DFT results

PBEsol gives β-Sn (space group I41/amd) (+4.5% biaxial strain in the (001) plane, other dimensions held) a ρλ figure of merit for basal-plane transport of 7.637 10⁻¹⁶ Ω m², a ρ$_{0}$ × λ (∥ c) of 9.418 10⁻¹⁶ Ω m², a strain-induced change in total energy of 39.30 meV/atom and a mean in-plane stress σ$_{∥}$ (positive = tensile) of 4.627 GPa.
PBEsol gives TaNbAg2 (space group P4/mmm) a Fermi-surface average of v$_{F}$ of 4.947 10⁵ m/s, a G$_{H}$ of 39.97 GPa, a Young's modulus (Voigt–Reuss–Hill average) of 111.3 GPa, an elastic stiffness coefficient c$_{11}$ of 285.2 GPa, an elastic stiffness coefficient c$_{12}$ of 82.75 GPa and an elastic stiffness coefficient c$_{13}$ of 148.8 GPa.
r2SCAN predicts that antifluorite Mg$_{2}$Si has an atomic volume of 21.1 Å^3/atom. Measurements on it find a volume of 21.34 Å³/atom (diffraction).
PBEsol predicts that trigonal W$_{2}$NbCN$_{2}$ (space group P3m1, trigonal) has a minimum optical phonon frequency ω$_{min}$ at the Γ point (imaginary modes negative) of 115.5 cm⁻¹, an ab-plane electron-phonon resistivity at 300 K of 23.79 micro-ohm cm, a c-axis resistivity due to electron-phonon scattering at 300 K of 28.09 micro-ohm cm, a λ of 0.514 and a mean free path l$_{e}$ of conduction electrons at 300 K of 6.266 nm.
r2SCAN gives body-centered cubic Mo a resistivity ρ at 300 K of 5.4 micro-ohm cm. As measured, it has a resistivity of 5.2 μΩ cm (bulk).
PBEsol predicts that Ru3OsSi4 (space group Im-3m) has a volumetric mass density of 10.12 g/cm³, a mean distance to the closest neighbouring atom of 2.527 Å, a cell length a of 5.837 Å, an average bond length from Os to its 8 closest atoms of 2.527 Å and an average bond length from Ru to its 8 closest atoms of 2.527 Å.
GLLB-SC predicts that ilmenite-type MgGeO3 (space group R-3) (at 8 GPa) has an electron effective mass of 0.42 m_e.
PBEsol gives KLiTe (space group P4/nmm) (+1% uniaxial strain along [001]) (remark: without LO-TO splitting) a highest-frequency Γ mode without LO–TO splitting of 337 cm⁻¹.
PBEsol predicts that rhombohedral AgScS$_{2}$ (space group R$\bar{3}$m, rhombohedral) has a hole effective mass (harmonic mean over directions) of 0.309 m_e, a G$_{H}$ of 13.18 GPa, a Young's modulus (Voigt–Reuss–Hill average) of 37.63 GPa, an elastic stiffness coefficient c$_{11}$ of 147.2 GPa and an elastic stiffness coefficient c$_{12}$ of 60.69 GPa.
PBEsol predicts that tetragonal B$_{2}$AsSb (space group P$\bar{4}$m2, tetragonal) (ε$_{biax}$ = +2% in the (100) plane) has a c-axis lattice parameter of 5.121 Å, a volumetric mass density of 5.585 g/cm³, a mean distance to the closest neighbouring atom of 2.159 Å, a minimum first-shell distance around Sb of 2.243 Å, a first-shell Sb bond distance (max.) of 2.262 Å and a lattice strain perpendicular to the (100) planes of -0.578 %.
r2SCAN gives NiAs-type SnCu (at a pressure of 4 GPa) an atomic volume of 17.9 Å^3/atom. As measured, SnCu (P63/mmc) at ambient pressure has a volume of 19.33 Å³/atom (diffraction).
PBE gives rock salt PbSe (ε$_{biax}$ = +2.25% in the (001) plane) a hole effective mass (harmonic mean over directions) of 0.131 m_e, a strain-induced change in total energy of 11.00 meV/atom and a mean in-plane stress σ$_{∥}$ (positive = tensile) of 2.435 GPa. Experiment gives unstrained PbSe (Fm-3m) a hole mass of 0.34 m_e (weighted average).